Calculated properties

formula & space group & system & method & remark & formation energy per atom [eV atom⁻¹] & measured \\
\hline
Hf$_{2}$WAl$_{2}$Ga & No. 12 & - & LDA & doubtful: it includes the strain energy of another functional's geometry & -0.3 & - \\
Pd$_{3}$CuAgSb & No. 47 & superlattice with a 1 + 1 repeat & mBEEF & doubtful: it includes the strain energy of another functional's geometry & -0.3 & - \\
CrWB$_{8}$ & No. 10 & superlattice with a 1 + 1 repeat & PET-OMat-S (machine-learned potential) & - & -0.2 & - \\
Ru$_{6}$Al$_{5}$Ge & No. 65 & - & r2SCAN & doubtful: it includes the strain energy of another functional's geometry & -0.7 & - \\
ordered GeHf$_{0.5}$Zr$_{0.5}$O$_{3}$ & No. 6 & superlattice with a 1 + 1 repeat & SevenNet-l3i5 (machine-learned potential) & - & -2.4 & - \\
CMo2 & P-3m1 & - & r2SCAN & - & -0.1 & CMo2 (phase not stated): formation enthalpy -11 kcal/mol (298 K, combustion calorimetry) \\
trigonal BaSi2 & P-3m1 & - & RPA@r²SCAN & - & -0.4 & BaSi2 (Pnma): formation enthalpy -140 kJ/mol (powder, Knudsen effusion vapour pressures) \\
SrLaNO & No. 160 & - & PBEsol & - & -2.1 & - \\
Sc4RuCuAgGa & R3m & 1 + 1 superlattice & r²SCAN-L & doubtful: it includes the strain energy of another functional's geometry & -0.5 & - \\
ordered Cs$_{0.5}$Rb$_{0.5}$CdSb & No. 99 & - & optB88-vdW & - & -0.5 & - \\
AgHgGa$_{2}$O$_{4}$ & No. 187 & - & SevenNet-l3i5 (machine-learned potential) & - & -1.2 & - \\
ordered CsPbAs$_{0.5}$P$_{0.5}$ & No. 160 & superlattice with a 2 + 2 repeat & LAK & - & -0.4 & - \\
WNi$_{3}$ & No. 123 & - & r2SCAN & - & 0.1 & - \\
Ti$_{4}$GeB$_{2}$P & No. 187 & - & r2SCAN & - & -0.7 & - \\
ZrTaSiGe3 & Pmm2 & 2 + 2 superlattice & BEEF-vdW & doubtful: it includes the strain energy of another functional's geometry & -0.2 & - \\
Fe$_{2}$CuCo$_{2}$NiCdGa & No. 25 & superlattice with a 3 + 3 repeat & r2SCAN & doubtful: it includes the strain energy of another functional's geometry & 0.0 & - \\
InSb$_{2}$Se & - & isolated sheet & r²SCAN+D4 & - & -0.2 & - \\
Ca$_{6}$Mg$_{2}$CN & No. 123 & superlattice with a 1 + 1 repeat & PET-MAD-S 1.6 (machine-learned potential) & - & -0.2 & - \\
W$_{2}$IrPt & No. 25 & superlattice with a 1 + 1 repeat & LAK & - & -0.3 & - \\
CuInTe$_{2}$ (copper indium ditelluride) & No. 31 & - & SOGGA & doubtful: it includes the strain energy of another functional's geometry & -0.1 & CuInTe2 (I-42d): formation enthalpy -107.1 kJ/mol \\
In$_{2}$O (indium(I) oxide) & - & isolated sheet & SevenNet-l3i5 (machine-learned potential) & doubtful: it includes the strain energy of another functional's geometry & -0.5 & - \\
MgPtGa & P63/mmc & - & BEEF-vdW & - & -0.7 & - \\
KCuC$_{2}$ & No. 123 & - & PBEsol+D3 & - & 0.4 & - \\
Cd$_{2}$Mg$_{4}$S$_{2}$Te$_{3}$Se & No. 8 & - & r2SCAN & - & -1.1 & - \\